DFT results

Compound	Symmetry	Theory	Remark	ω_max(Γ) [cm^-1]	lab value
orthorhombic AgInTiS3	No. 63	r2SCAN meta-GGA	has imaginary modes; without LO-TO splitting	362	-
Sr2TiO(PO4)2	Cc	r2SCAN meta-GGA	without LO-TO splitting	1138	-
MnNbVO6	Cm	r2SCAN+U	without LO-TO splitting	862	-
PrRu2P2	I4/mmm	r2SCAN meta-GGA	without LO-TO splitting	392	-
garnet-type Ca3Fe2Ge3O12	-	r2SCAN+U	without LO-TO splitting	819	-
rhombohedral Bi6WO12	No. 148	r2SCAN meta-GGA	without LO-TO splitting	813	-
ZnC4O4·2H2O	C2/c	r2SCAN meta-GGA	without LO-TO splitting	3544	-
monoclinic Al2CrO5	No. 15	r2SCAN+U	without LO-TO splitting	796	-
orthorhombic LaNiGa2	No. 65	r2SCAN meta-GGA	has imaginary modes; without LO-TO splitting	243	-
trigonal copper indium diselenide	No. 156	r2SCAN+rVV10	without LO-TO splitting	235	CuInSe2 (I-42d): highest zone-centre phonon = 212 cm⁻¹ (unpolarised far-infrared reflectivity)
monoclinic AgP3S6	No. 13	r2SCAN+rVV10	has imaginary modes; without LO-TO splitting	655	-
orthorhombic barium peroxide	No. 62	r2SCAN meta-GGA	without LO-TO splitting	931	BaO2 (I4/mmm): highest zone-centre phonon = 843 cm⁻¹ (powder, Raman)
monoclinic AgSc(SeO4)2	No. 12	r2SCAN meta-GGA	without LO-TO splitting	956	-
hexagonal Dy(OH)3	P63/m	r2SCAN meta-GGA	without LO-TO splitting	3798	highest zone-centre phonon = 3600 cm⁻¹ (powder, Raman)
Ta12MoO33	C2	r2SCAN meta-GGA	without LO-TO splitting	1039	-
trigonal Mg2Ga2Se2S3	No. 164	r2SCAN+rVV10	without LO-TO splitting	462	-
Hf5GaSn3	P63/mcm	r2SCAN meta-GGA	without LO-TO splitting	229	-
monoclinic La2AgP2O	No. 12	r2SCAN meta-GGA	without LO-TO splitting	449	-
Gd2Hf2O7	Fd-3m	r2SCAN meta-GGA	without LO-TO splitting	790	highest zone-centre phonon = 767 cm⁻¹ (powder, Raman)
B2 ScRu	-	r2SCAN meta-GGA	without LO-TO splitting	214	-
hexagonal Na3Ca3GaP4	No. 186	r2SCAN meta-GGA	without LO-TO splitting	336	-
hexagonal Ba3Fe2TeO9	No. 186	r2SCAN+U	without LO-TO splitting	742	-
rhombohedral ZnMn(CO3)2	No. 148	r2SCAN+U	without LO-TO splitting	1420	-
barysilite (Pb8MnSi6O21)	-	r2SCAN+U	without LO-TO splitting	978	-
hexagonal BaRh3Ge2	No. 191	r2SCAN meta-GGA	has imaginary modes; without LO-TO splitting	247	-
orthorhombic Ba2ScGaTe5	No. 36	r2SCAN+rVV10	without LO-TO splitting	239	-
monoclinic Ca2LaMoO6	No. 14	r2SCAN+U	has imaginary modes; without LO-TO splitting	743	-
orthorhombic Cu2CdSnSe2S2	No. 42	r2SCAN meta-GGA	without LO-TO splitting	314	-
cubic Cd4Be3Si3O12S	No. 218	r2SCAN meta-GGA	without LO-TO splitting	1021	-
monoclinic palladium disulfide	No. 12	r2SCAN+rVV10	without LO-TO splitting	448	PdS2 (Pbca): highest zone-centre phonon = 482 cm⁻¹ (film, 10 nm, polarized Raman)
La2Ti3O9	C2/m	r2SCAN meta-GGA	has imaginary modes; without LO-TO splitting	861	-
MgAgAs-type LuNiSb	-	r2SCAN meta-GGA	without LO-TO splitting	190	-